According to optB88-vdW, BN in F4̄3m (uniaxially strained by -1.2% along [001]) has a calculated minimum direct band gap of 8.752 eV. Experimentally, BN (hexagonal (layered), P63/mmc) has a smallest direct gap of 6.42 eV (film, 300 K, photocurrent excitation spectroscopy).
According to hybrid DFT (HSE06), delafossite YCuO₂ in R3̄m has a calculated minimum direct band gap of 4.215 eV.
According to DFT (PBEsol), HfZr3O8 in I-42m has a calculated minimum direct band gap of 4.126 eV.
At the hybrid DFT (HSE06) level, AgAlSnS₄ in I4̄ shows a calculated minimum direct band gap of 2.859 eV.
According to DFT (r2SCAN), In₂SnI₄ in C2/m (under 1 GPa) has a calculated minimum direct band gap of 1.013 eV.
At the hybrid DFT (HSE06) level, SrSiAs₂ in I4̄2d shows a calculated minimum direct band gap of 1.746 eV.
At the hybrid DFT (HSE06) level, RbKNaP in P63mc shows a calculated minimum direct band gap of 0.875 eV.
According to TASK, MgO₂ in Pa3̄ (ε_biax = -2% in the (001) plane) has a calculated minimum direct band gap of 5.384 eV. When MgO2 (Pa-3) is measured, the optical gap is 4.41 eV (nanostructure, UV-Vis absorption).
According to mTASK, K₂NaSb in F4̄3m has a calculated minimum direct band gap of 3.796 eV.
At the sX-LDA level, pyrite PtN₂ shows a calculated minimum direct band gap of 2.127 eV.
At the HSEsol level, InAl₄P₅ in R3m (fixed InGa₄P₅ cell) shows a calculated minimum direct band gap of 2.848 eV.
According to PBE0, Ba₄Se₃Te in I4/mmm (+1% strain along [110], no Poisson relaxation) has a calculated minimum direct band gap of 3.321 eV.
At the HSEsol level, CdPb3S3Se in Pmmm shows a calculated minimum direct band gap of 0.362 eV.
According to BEEF-vdW, double perovskite Ba₂ScTaO₆ has a calculated minimum direct band gap of 3.140 eV. In experiments on Ba2ScTaO6 (Fm-3m), the band gap is 4.66 eV (powder, diffuse reflectance).
According to hybrid DFT (HSE06), RbYRuH₆ in F4̄3m (fixed KYRuH₆ cell) has a calculated minimum direct band gap of 3.635 eV.
According to DFT (r2SCAN), M-YTaO4 in C2/c has a calculated minimum direct band gap of 4.819 eV. As measured, it has an optical gap of 5.0 eV (single crystal, absorption edge from Tauc plots of polarized transmittance).